DFT results

Formula; Space group; System; Functional; Remark; Result; experiment
Sc2GaAlSe6; R3; -; DFT (PBEsol); -; electron effective mass m* 0.60 m_0; -
C54 Ge2Ti; Fddd, no. 70; -; MACE-MPA-0 (machine-learned potential); -; volume per atom 16 A^3/atom; volume = 15.97 Å³/atom (diffraction)
C2MoSi; P3m1, no. 156; -; DFT (PBEsol); -; average DOS within approximately ±0.4 eV of the Fermi level 0.394 states/eV per atom; -
CdGeS4Zn; Imma, no. 74; -; PBEsol+D3; -; volume per atom 20 A^3/atom; -
BaCl2F2Sr; Imma, no. 74; S replacing Cl (9-fold site), 1 in every 8 substituted; MACE-MPA-0 (machine-learned potential); -; substitution energy 2.6 eV; -
AsCd2Cl; P3m1, no. 156; -; PET-MAD-S 1.6 (machine-learned potential); -; "second-order elastic constant C44 6.79 GPa; Poisson's ratio (Voigt–Reuss–Hill average) 0.352; longitudinal sound velocity vl (polycrystalline) 3.091 km s⁻¹; transverse sound velocity vt of the polycrystalline aggregate 1.476 km s⁻¹; Debye temperature (elastic) 160.2 K"; -
HfSTe; P63mc, no. 186; 2D slab, 1L; PBE+D3(BJ); -; "mean nearest-neighbour (NN) spacing 2.668 Å; thickness between the outermost atoms 3.405 Å; cell length a 3.673 Å"; -
delafossite AgCrO2; R-3m, no. 166; Zn replacing Ag, 1 in every 7 substituted; DFT (PBE); not the ground state; "total spin magnetic moment of the cell 20 μ_B; maximum site-projected spin moment 2.798 μ_B"; -
Hg2TeSe; P-4m2; -; PET-OMat-S+D3(BJ) (machine-learned potential); -; volume per atom 32 A^3/atom; -
Cu2Pt; I4/mmm, no. 139; (100) facet, d_slab = 4.1 Å; DFT (PBEsol); -; vacuum work function 5.1 eV; -
AlInSe2; P1, no. 1; -; DFT (PBEsol); doubtful: it includes the strain energy of another functional's geometry; ΔE_mix vs. C2/m InSe and C2/m AlSe -8.340 meV per atom; -
CCr2N; P-3m1, no. 164; (0001) facet, d_slab = 8.1 Å; DFT (PBEsol); -; "average DOS within approximately ±0.2 eV of the Fermi level 0.658 states/eV per atom; maximum site-projected spin moment 0.000 μ_B"; -
MoSSe; P-3m1; neutral Mo interstitial, 24-atom cell, from the pure elements; SCAN; doubtful: it includes the strain energy of another functional's geometry; formation energy E_f 2.1 eV; -
GaMgO4Sc; R3m, no. 160; -; DFT (r2SCAN); -; "cell length a 3.305 Å; c-axis lattice parameter 25.05 Å; ρ_calc 4.268 g cm⁻³; mean nearest-neighbour (NN) spacing 1.972 Å; shortest interatomic distance 1.909 Å"; -
FHNa2; P4/mmm, no. 123; (110) facet, d_slab = 7.0 Å; DFT (PBEsol); -; surface energy 0.2 J m-2; -
ilmenite BiNaO3; -; (11-20) facet, d_slab = 11.2 Å; DFT (PBEsol); -; valence band maximum below the vacuum level 6.9 eV; -